Calculated properties

Crystal  Symmetry  Case  experiment  Theory  Result
AgInSn2  P4/mmm  -  -  r²SCAN  lattice constant a 3.303 Å; lattice constant c 8.928 Å; density 7.845 g/cm³; mean distance to the nearest neighbour 3.118 Å; shortest distance from Ag to its first shell of neighbours 3.056 Å; longest distance from Ag to its first shell of neighbours 3.303 Å
tetragonal Rb2VF4  I4/mmm  +0.5% biaxial strain in the (001) plane  -  HSE  lattice constant a 4.210 Å; lattice constant c 13.91 Å; density 4.013 g/cm³; mean distance to the nearest neighbour 2.304 Å; shortest distance from V to its first shell of neighbours 2.086 Å; longest distance from V to its first shell of neighbours 2.105 Å
monoclinic YTiN2  C2/m  -  -  r²SCAN  lattice constant a 5.536 Å; lattice constant b 3.196 Å; lattice constant c 5.615 Å; density 5.834 g/cm³; mean distance to the nearest neighbour 2.227 Å; mean distance from Ti to its 6 nearest neighbours 2.177 Å
trigonal AgSnGaF6  P312  at 5 GPa  -  r²SCAN  lattice constant a 5.678 Å; lattice constant c 4.504 Å; density 5.419 g/cm³; mean distance to the nearest neighbour 1.995 Å; shortest distance from Sn to its first shell of neighbours 2.362 Å; longest distance from Sn to its first shell of neighbours 2.362 Å
tetragonal ScAl5N6  P-4m2  -  -  r²SCAN  lattice constant a 3.143 Å; lattice constant c 13.41 Å; density 3.308 g/cm³; mean distance to the nearest neighbour 1.916 Å; shortest distance from Al to its first shell of neighbours 1.901 Å; longest distance from Al to its first shell of neighbours 1.905 Å
triclinic InSb2Se  P-1  -  -  GGA-PBEsol  lattice constant a 4.124 Å; lattice constant c 8.842 Å; density 5.803 g/cm³; mean distance to the nearest neighbour 2.756 Å
tetragonal Pd3Au  I4/mmm  at 4 GPa  -  r²SCAN  lattice constant a 3.937 Å; lattice constant c 7.856 Å; density 14.08 g/cm³; mean distance to the nearest neighbour 2.781 Å; shortest distance from Au to its first shell of neighbours 2.781 Å; longest distance from Au to its first shell of neighbours 2.784 Å
tetragonal Ba2IrO4  I4/mmm  -0.5% biaxial strain in the (110) plane  unstrained Ba2IrO4 (K2NiF4-type layered perovskite, tetragonal, I4/mmm): a = 4.03, c = 13.333 Å  r²SCAN  lattice constant a 4.008 Å; lattice constant c 13.29 Å; density 8.259 g/cm³; mean distance to the nearest neighbour 2.206 Å; shortest distance from Ba to its first shell of neighbours 2.658 Å; longest distance from Ba to its first shell of neighbours 2.849 Å
Sb2S2Te  R-3m  -  -  rev-vdW-DF2  lattice constant a 4.052 Å; lattice constant c 28.36 Å; density 5.378 g/cm³; mean distance to the nearest neighbour 2.798 Å; shortest distance from Sb to another atom 2.710 Å
tetragonal SrAl2S4  I422  +1.6% biaxial strain in the (110) plane  -  r²SCAN  lattice constant a 7.516 Å; lattice constant c 5.989 Å; density 2.650 g/cm³; mean distance to the nearest neighbour 2.397 Å; shortest distance from Sr to its first shell of neighbours 3.176 Å; longest distance from Sr to its first shell of neighbours 3.216 Å
monoclinic NaAgF2  P2_1/m  +1% uniaxial strain along [100]  -  r²SCAN  lattice constant a 4.728 Å; lattice constant b 3.254 Å; lattice constant c 6.974 Å; density 5.246 g/cm³; mean distance to the nearest neighbour 2.290 Å; shortest distance from Ag to its first shell of neighbours 2.363 Å
rhombohedral Zn2SSe  R3m  -1% biaxial strain in the (0001) plane  -  r²SCAN  lattice constant a 3.868 Å; lattice constant c 19.28 Å; density 4.823 g/cm³; mean distance to the nearest neighbour 2.353 Å; shortest distance from S to its first shell of neighbours 2.325 Å; longest distance from S to its first shell of neighbours 2.353 Å
Rb4Au4Se2TeS  Imm2  at 4 GPa  -  r²SCAN  lattice constant a 6.440 Å; lattice constant b 12.81 Å; lattice constant c 8.220 Å; density 7.085 g/cm³; mean distance to the nearest neighbour 2.698 Å; shortest distance from Te to its first shell of neighbours 2.572 Å
orthorhombic Mg3ZnO4  Pmm2  +3% biaxial strain in the (001) plane  -  r²SCAN  lattice constant a 3.584 Å; lattice constant b 4.346 Å; lattice constant c 5.809 Å; density 3.713 g/cm³; mean distance to the nearest neighbour 1.999 Å; shortest distance from Mg to its first shell of neighbours 1.993 Å
InGa2Al3Sb6  P3m1  at 2 GPa  -  HSE  lattice constant a 4.346 Å; lattice constant c 21.34 Å; density 5.069 g/cm³; mean distance to the nearest neighbour 2.646 Å; shortest distance from Al to its first shell of neighbours 2.630 Å; longest distance from Al to its first shell of neighbours 2.654 Å
trigonal SrCa2As2  P-3m1  +1.2% biaxial strain in the (0001) plane  -  r²SCAN  lattice constant a 4.868 Å; lattice constant c 7.532 Å; density 3.412 g/cm³; mean distance to the nearest neighbour 3.012 Å; shortest distance from Ca to its first shell of neighbours 2.926 Å; longest distance from Ca to its first shell of neighbours 3.053 Å
rhombohedral In7P2As2Sb3  R3m  -  -  r²SCAN  lattice constant a 4.415 Å; lattice constant c 75.86 Å; density 5.372 g/cm³; mean distance to the nearest neighbour 2.657 Å; shortest distance from P to its first shell of neighbours 2.560 Å; longest distance from P to its first shell of neighbours 2.655 Å
rhombohedral InSbO3  R3m  at 6 GPa  -  r²SCAN  lattice constant a 5.893 Å; lattice constant c 7.358 Å; density 6.407 g/cm³; mean distance to the nearest neighbour 2.008 Å; shortest distance from Sb to its first shell of neighbours 1.995 Å; longest distance from Sb to its first shell of neighbours 1.995 Å
cubic Nb6WAl  Pm-3  -  -  r²SCAN  lattice constant a 5.195 Å; density 9.099 g/cm³; mean distance to the nearest neighbour 2.635 Å
cubic Co3ZnC  Pm-3m  -  -  GGA-PBEsol  lattice constant a 3.684 Å; density 8.443 g/cm³; mean distance to the nearest neighbour 1.994 Å
Si  C2/m  at 2 GPa  Si (diamond, Fd-3m) at ambient pressure: density = 2.34 g/cm³ (theoretical (fully dense))  r²SCAN  lattice constant a 13.71 Å; lattice constant b 3.819 Å; lattice constant c 6.295 Å; density 2.280 g/cm³; mean distance to the nearest neighbour 2.323 Å; shortest distance from Si to its first shell of neighbours 2.303 Å
orthorhombic Cs4Zn2SnSi  Amm2  -  -  HSE  lattice constant a 6.876 Å; lattice constant b 11.91 Å; lattice constant c 8.195 Å; density 4.005 g/cm³; mean distance to the nearest neighbour 3.145 Å
rhombohedral In2Al3N5  R3m  -1% biaxial strain in the (0001) plane  -  r²SCAN  lattice constant a 3.224 Å; lattice constant c 40.70 Å; density 5.178 g/cm³; mean distance to the nearest neighbour 1.924 Å; shortest distance from In to its first shell of neighbours 2.082 Å; longest distance from In to its first shell of neighbours 2.174 Å
Ag2Cu3Al2  C2/m  -2% uniaxial strain along [001]  -  r²SCAN  lattice constant a 9.292 Å; lattice constant b 3.012 Å; lattice constant c 6.996 Å; density 7.833 g/cm³; mean distance to the nearest neighbour 2.547 Å; shortest distance from Al to its first shell of neighbours 2.538 Å
tetragonal HfPdNi2Ge2  P4mm  +2% biaxial strain in the (001) plane  -  r²SCAN  lattice constant a 3.837 Å; lattice constant c 6.062 Å; density 10.19 g/cm³; mean distance to the nearest neighbour 2.453 Å; shortest distance from Pd to its first shell of neighbours 2.514 Å; longest distance from Pd to its first shell of neighbours 3.342 Å
rhombohedral BiSbSe3  R3m  at 3 GPa  -  r2SCAN+D3(BJ)  lattice constant a 4.027 Å; lattice constant c 27.97 Å; density 7.197 g/cm³; mean distance to the nearest neighbour 2.829 Å; mean distance from the Sb site to its 6 nearest neighbours 2.866 Å
monoclinic MgBe2SeS2  Cc  -1.2% uniaxial strain along [001]  -  HSE  lattice constant a 6.309 Å; lattice constant b 11.26 Å; lattice constant c 6.264 Å; density 2.908 g/cm³; mean distance to the nearest neighbour 2.170 Å; shortest distance from Mg to its first shell of neighbours 2.401 Å
orthorhombic Sc2Zn2Sn  Cmmm  -  -  r²SCAN  lattice constant a 4.282 Å; lattice constant b 13.50 Å; lattice constant c 3.308 Å; density 5.892 g/cm³; mean distance to the nearest neighbour 2.681 Å
monoclinic Cu2GeS3  Cc  +1.5% biaxial strain in the (001) plane  Cu2GeS3 (Cc): a = 5.3 Å (on the paper's own axes); unstrained Cu2GeS3 (Cc): density = 4.36 g/cm³  r²SCAN  lattice constant a 6.519 Å; lattice constant b 11.38 Å; lattice constant c 6.398 Å; density 4.393 g/cm³; mean distance to the nearest neighbour 2.262 Å; shortest distance from Ge to its first shell of neighbours 2.223 Å
CaHfCu4Al2  P-6m2  -  -  r²SCAN  lattice constant a 4.232 Å; lattice constant c 8.494 Å; density 6.637 g/cm³; mean distance to the nearest neighbour 2.583 Å
cubic NaBaIrH6  F-43m  -  -  r²SCAN  lattice constant a 7.789 Å; density 5.041 g/cm³; mean distance to the nearest neighbour 1.917 Å
trigonal GaAlBAs3  P3m1  at 10 GPa  -  r²SCAN  lattice constant a 3.674 Å; lattice constant c 9.235 Å; density 5.112 g/cm³; mean distance to the nearest neighbour 2.206 Å; shortest distance from Al to its first shell of neighbours 2.320 Å; longest distance from Al to its first shell of neighbours 2.355 Å